We ran r²SCAN on CuNiO2 in Pmmm (-1% uniaxial strain along [010]) and found that its average volume per atom is 10 Å^3/atom. We ran CHGNet 0.3.0+D3(BJ) (machine-learned potential) on beta-acetonitrile (C2H3N) in Cmc21 (+3% uniaxial strain along [010]) and found that its average volume per atom is 10 Å^3/atom. Experimentally, unstrained C2H3N (Cmc21) has a volume of 10.74 Å³/atom (206 K, diffraction).